First-principles data

Crystal	Space group	Case	Theory	Remark	ω_max(Γ) [1/cm]	experiment
HgPtTi	P4/nmm	+3.6% [100]/[001] shear strain	MACE-MPA-0 (machine-learned potential)	without LO-TO splitting	190	-
TaPd4	I4/m	-	MACE-MPA-0 (machine-learned potential)	without LO-TO splitting	189	-
inverse Heusler SnRuMn2	F-43m	-	PBEsol	doubtful; without LO-TO splitting	244	-
cubic spinel cadmium indate	-	-1% isotropic strain within the (110) plane	r2SCAN	without LO-TO splitting	610	-
LuFrSe2	R-3m	(10-10) biaxial strain, ε∥ = +1.6%, ε⊥ = 0	PBEsol	without LO-TO splitting	163	-
alumina	R-3	-	r2SCAN	without LO-TO splitting	755	Al2O3 (corundum, R-3c): highest zone-centre phonon = 751 cm⁻¹ (ceramic, Raman backscattering)
Ag2NiSi	I4/mmm	-	MACE-MPA-0 (machine-learned potential)	without LO-TO splitting	206	-
K2PtS2	Cmc21	-	PET-OMat-S (machine-learned potential)	without LO-TO splitting	340	-
Ni5Mn	Cmmm	+1.12% [100]/[010] shear strain	MEAM (force field)	without LO-TO splitting	317	-
Y2C3N6	C2/m	-4.5% biaxial strain in the (001) plane	r2SCAN	without LO-TO splitting	2139	-
GaAu3Ca2	Pmm2	-	PBEsol	without LO-TO splitting	207	-
AgSrO2	P4/mmm	under uniaxial strain of +1.6% in the [001] direction, other dimensions fixed	r2SCAN	without LO-TO splitting	561	-
AlIrRuHf	F-43m	cell parameters taken from TiRuIrAl	HSE06	without LO-TO splitting	341	-
Ga5P2As2Sb	R3m	at 1.5 GPa	PET-OMat-S+D3(BJ) (machine-learned potential)	without LO-TO splitting	368	-
CNH6F	R3m	+1.5% isotropic strain within the (0001) plane	r2SCAN+D3(BJ)	without LO-TO splitting	3136	-
SnHg2GeP4	I-4	-	HSE06	without LO-TO splitting	375	-